LDA run on ordered Ga0.5Al0.5As(100) surface [Pmn21, orthorhombic], 12.2 Å film finished: VBM depth below vacuum = 5.3 eV
SevenNet-0 (machine-learned potential) run on Mg4Zn3O7 [R3m, rhombohedral] finished: ΔHf = -2.1 eV per atom
HSE06@PBE run on Ge2SbAlSe5 [P3m1, trigonal], nanosheet, 1 layer (remark: doubtful) finished: EA = 3.9 eV
EAM (force field) run on Ag2CuAl [I-4m2] finished: volume = 16 Å³/atom
HSE06@PBE run on K2NaCl3(11-20) surface [P-3m1, trigonal], 4.3 Å film finished: theoretical Eg = 5.8 eV
BLYP run on SrSnP [P4/nmm, tetragonal] (remark: doubtful: the average over energy may be far from the value at the Fermi level itself, and can even change the other way) finished: density of states within about 0.4 eV of the Fermi energy = 0.274 states/eV per atom
PBE run on NaCl-type scandium bismuthide finished: density of states within about 0.2 eV of the Fermi energy = 0.195 states/eV per atom, Fermi velocity averaged over the Fermi surface = 6.473 10⁵ m/s
PBEsol run on Mg2SnSiN4 [Pc, monoclinic] finished: ε∞ (isotropic average) = 5.189, directionally averaged long-wavelength refractive index = 2.278
PW91 run on In4AlGaPAs5 [Cm, monoclinic] (remark: doubtful: it includes the strain energy of another functional's geometry) finished: ΔHf = -0.3 eV per atom
PBEsol run on CsCl-type AgY finished: volume = 23 Å³/atom [measured: volume 23.52 Å³/atom (diffraction)]
HSE06@PBE run on ordered AlP0.4As0.6(100) surface [Imm2, orthorhombic], 4.0 Å film finished: EA = 3.5 eV
PBE+D3(BJ) run on ordered PtS0.8Se1.2 [P1, triclinic], neutral vacancy on the platinum sublattice (site 1 of 5), 30-atom cell finished: mean outward relaxation of the nearest neighbours around the defect = -0.065 Å, greatest distance moved by any host atom = 0.441 Å